{"formula": "TiCo", "sg": "Pm3̄m", "case": "(110) surface, 6.2-Å-thick slab", "xc": "DFT-r2SCAN", "remark": "doubtful", "total magnetic moment per atom [μB per atom]": 0.10}
{"formula": "HfWZr4Ti2N8", "sg": "I4/mmm", "xc": "PET-OMat-S (machine-learned potential)", "ΔHf [eV per atom]": -1.54}
{"formula": "Cs3KAg2Bi2", "sg": "Pm", "xc": "DFT-PBEsol", "cell volume per atom [Å3/atom]": 40.0}
{"formula": "ordered In₀.₆₂₅Ga₀.₂₅Al₀.₁₂₅Sb", "sg": "Amm2", "case": "neutral In-on-Sb antisite (next to 2 Ga and 2 In), vs. pure elements, 32 atoms/cell", "xc": "DFT-r2SCAN", "formation enthalpy [eV]": 1.44}
{"formula": "NbWS₄", "sg": "Cm", "xc": "PBE+D3(BJ)", "average spacing between adjacent layers [Å]": 5.883}
{"formula": "Mg₂SnS₃", "sg": "P3̄m1", "case": "(101̄0) surface, 6.6-Å-thick slab", "xc": "DFT-r2SCAN", "avg. NN distance rNN [Å]": 2.431, "slab thickness between the outermost nuclei [Å]": 7.174, "shortest nearest-neighbor distance [Å]": 2.391}
{"formula": "PbS", "case": "(001) film, about 12 Å thick, with Hg for the outermost Pb", "xc": "DFT (LDA)", "DOS within ~0.2 eV of EF [states/eV per atom]": 0.497}
{"formula": "ordered In₀.₅Ga₀.₂₅Al₀.₂₅N", "sg": "P3m1", "case": "neutral Al-site vacancy, 32-atom supercell", "xc": "DFT (LDA)", "remark": "doubtful: the moment doesn't fit the electron count, so bands are partly filled on this k-mesh", "net spin magnetization integrated over the cell [μ_B]": 2.669, "maximum atom-resolved spin moment [μ_B]": 0.228}
{"formula": "Te₂GeO₆", "sg": "P2₁/c", "case": "(010) surface, 10.3-Å-thick slab", "xc": "PBE+D3", "computed band gap [eV]": 2.45}
{"formula": "ZrScAg5Hg", "sg": "Amm2", "xc": "DFT-r2SCAN", "volumetric mass density [g/cm^3]": 9.602, "avg. NN distance rNN [Å]": 2.929, "lattice parameter along the a axis [Å]": 4.755, "cell length b [Å]": 6.009, "unit-cell parameter c [Å]": 10.61, "Hg–neighbour distance averaged over the 12 closest atoms [Å]": 3.000}
{"formula": "TiMoS₂Se₂", "sg": "P6̄m2", "case": "substitutional Sb on the Ti site, 1 of 4 replaced", "xc": "DFT (LDA)", "DOS within ~0.4 eV of EF [states/eV per atom]": 0.333}
{"formula": "ordered W₀.₅Mo₀.₅N", "sg": "P3m1", "case": "substitutional Mn on the Mo site (site 2 of 2), 1 of 8 replaced", "xc": "DFT-PBE", "DOS within ~0.4 eV of EF [states/eV per atom]": 0.385, "electron spin polarization in an energy window around EF [%]": 3.37, "net spin magnetization integrated over the cell [μ_B]": 2.719, "maximum atom-resolved spin moment [μ_B]": 3.264}
{"formula": "LaNi₂Ge₂", "sg": "I4/mmm", "xc": "DFT (LDA)", "cell volume per atom [Å3/atom]": 16.4}
{"formula": "ordered Sc₀.₄In₀.₂Al₀.₁Ga₀.₃N", "sg": "Cm", "xc": "SevenNet-l3i5 (machine-learned potential)", "K0 [GPa]": 196}
{"formula": "Li₂PdH₄", "sg": "I4/mmm", "xc": "PET-OMat-S (machine-learned potential)", "Voigt–Reuss–Hill shear modulus [GPa]": 16.67, "E_Hill [GPa]": 42.58, "C11 [GPa]": 91.53, "C12 [GPa]": 4.49, "C13 [GPa]": 6.20, "C33 [GPa]": 71.80}
{"formula": "LaIrGe", "sg": "I41md", "case": "Pb substituting for Ir, 1 in 10", "xc": "DFT-r2SCAN", "DOS within ~0.4 eV of EF [states/eV per atom]": 0.649}
{"formula": "ordered Ba₀.₇₅Sr₀.₂₅SnO₃", "sg": "P4̄2m", "xc": "DFT-r2SCAN", "remark": "doubtful: it includes the strain energy of another functional's geometry", "ΔHf [eV per atom]": -2.45}
{"formula": "D03 Fe₃Co", "sg": "Fm3̄m", "xc": "DFT (LDA)", "total magnetic moment per atom [μB per atom]": 2.39, "lab value": "Fe0.75Co0.25 (alloy, Im-3m): saturation moment per atom = 2.45 μB (magnetization)"}
{"formula": "B₂NP", "sg": "P3m1", "case": "(112̄0) surface, 8.7-Å-thick slab", "xc": "PET-OMAD-S (machine-learned potential)", "E_surf [J m-2]": 0.18}
{"formula": "Al4AsP3", "sg": "P-43m", "xc": "DFT-PBEsol", "harmonic mean of the directional hole effective masses [m0]": 0.310, "Voigt–Reuss–Hill shear modulus [GPa]": 43.86, "E_Hill [GPa]": 111.9, "highest phonon frequency at q = 0 for the cell used in the calculation [cm-1]": 423.8, "E_mix (ref. AlAs and AlP, both F4̄3m) [meV atom⁻¹]": 5.158, "ν (Hill average)": 0.276}
{"formula": "delta-TiN", "case": "(001) surface, 10.6-Å-thick slab", "xc": "DFT-PBEsol", "remark": "doubtful: it includes the strain energy of another functional's geometry", "E_surf [J m-2]": 1.57}
{"formula": "SnGe₂SeTe₂", "sg": "P3m1", "case": "neutral Sn-site vacancy, vs. pure elements, 24 atoms/cell", "xc": "DFT-PBEsol", "remark": "doubtful: it includes the strain energy of another functional's geometry", "formation enthalpy [eV]": 1.29}
{"formula": "ordered Ga₀.₅Al₀.₅Sb", "sg": "P4̄m2", "case": "substitutional Si on the Ga site, 1 of 8 replaced", "xc": "DFT (LDA)", "lattice parameter along the a axis [Å]": 4.319, "unit-cell parameter c [Å]": 6.103, "avg. dopant–NN distance (4 neighbors) [Å]": 2.628, "per-atom volume change ΔV/V0 [%]": 0.546}
{"formula": "ordered PtS₀.₅Se₁.₅", "sg": "Pm", "case": "two-dimensional crystal, 2L", "xc": "DFT-r2SCAN", "remark": "doubtful", "ionization potential (IP) [eV]": 5.08}